First-principles data

DFT-PBEsol gives TiPdSi2 in Pmn21 a volume of 14.1 Å³ per atom.

SevenNet-l3i5 (machine-learned potential) predicts that CrFeCuIn in P4mm (at 2 GPa) (remark: not the ground state) has a volume of 14.3 Å³ per atom.

DFT-PBEsol predicts that Ti2N2O in Cmc21 has a volume of 16.3 Å³ per atom.

DFT-PBE predicts that TiTaAl6 in Cmmm (+3% biaxial strain in the (010) plane) has a volume of 16.7 Å³ per atom.

DFT-PBEsol predicts that BaAl2ZrO6 in P4/mmm has a volume of 10.5 Å³ per atom.

DFT-PBE gives LaYAl2O6 in Imm2 a volume of 10.8 Å³ per atom.

rev-vdW-DF2 gives Ge2SbTe2I3 in Cmcm a volume of 32.5 Å³ per atom.

SevenNet-0 (machine-learned potential) predicts that Sc2MnBiO6 in R3 has a volume of 12.8 Å³ per atom.

In the lab, unstrained NiGe (Pnma) shows a volume of 13.40 Å³/atom (diffraction). DFT-PBEsol predicts that orthorhombic NiGe in Pnma (+2% biaxial strain in the (001) plane) has a volume of 13.3 Å³ per atom.

rev-vdW-DF2 gives SnSi7C4 in P3m1 a volume of 14.0 Å³ per atom.

When InP (F-43m) is measured, the volume is 25.27 Å³/atom (diffraction). DFT-r2SCAN predicts that WZ InP has a volume of 25.7 Å³ per atom.

rev-vdW-DF2 gives Ca3SnI8 in P3m1 (+1% biaxial strain in the (0001) plane) a volume of 40.7 Å³ per atom.

DFT-PBE predicts that SnGe2O6 in C2 (-2.4% biaxial strain in the (001) plane) has a volume of 15.1 Å³ per atom.

DFT (LDA) predicts that CoGe in F-43m has a volume of 16.9 Å³ per atom.

DFT-PBEsol gives CdZnSSe in R3m a volume of 23.5 Å³ per atom.

DFT-PBE predicts that TiNbCo4Al2 in P-4m2 (+1% biaxial strain in the (001) plane) has a volume of 13.0 Å³ per atom.

DFT-PBEsol gives Ba2AlTaO6 in P4/mmm a volume of 12.8 Å³ per atom.

DFT-PBEsol gives PtNiSi in F-43m a volume of 13.7 Å³ per atom.

DFT-PBEsol predicts that ordered Cs0.5Rb0.5GeBr3 in Pm has a volume of 35.5 Å³ per atom.

DFT (LDA) gives MoSeTe in P-6m2 (+2.4% biaxial strain in the (0001) plane) a volume of 22.2 Å³ per atom.

Experimentally, Na (Im-3m) has a volume of 37.98 Å³/atom (78 K, diffraction). DFT-r2SCAN predicts that body-centered cubic Na has a volume of 38.7 Å³ per atom.

DFT-PBEsol predicts that VW3 in Cmmm (-1% biaxial strain in the (001) plane) has a volume of 14.9 Å³ per atom.

DFT-PBEsol gives NiMnSSe in R3m a volume of 14.7 Å³ per atom.

rigid-ion Morse (force field) predicts that Ba2SrTi3O9 in Cmmm (-3% biaxial strain in the (001) plane) has a volume of 12.3 Å³ per atom.

PET-OMat-S (machine-learned potential) predicts that chalcopyrite CdSnSb2 has a volume of 36.3 Å³ per atom.

PET-OMat-S (machine-learned potential) gives CuPt-ordered Ga0.5Al0.5As in R3m (at 1.5 GPa) a volume of 23.1 Å³ per atom.

As measured, unstrained Zn2V2O7 (C2/m) has a volume of 12.71 Å³/atom (diffraction). MACE-MPA-0+D3(BJ) (machine-learned potential) predicts that β-Zn2V2O7 in C2/m (-3.6% uniaxial strain along [100]) has a volume of 12.4 Å³ per atom.

r²SCAN+D4 predicts that ordered CdSe0.5Te0.5 in R3m (+3% biaxial strain in the (0001) plane) has a volume of 32.8 Å³ per atom.

CHGNet 0.3.0+D3(BJ) (machine-learned potential) gives CaAl2HfO6 in R32 (at 2.5 GPa) a volume of 9.7 Å³ per atom.

GFN1-xTB (tight binding) predicts that PbSi3CGe3 in R3m has a volume of 21.2 Å³ per atom.

In the lab, PbTiO3 (P4mm) shows a volume of 12.62 Å³/atom (298 K, diffraction). r²SCAN+rVV10+SOC gives tetragonal perovskite PbTiO3 a volume of 12.7 Å³ per atom.

MACE-MPA-0 (machine-learned potential) predicts that PtAg3 in P2/m has a volume of 17.4 Å³ per atom.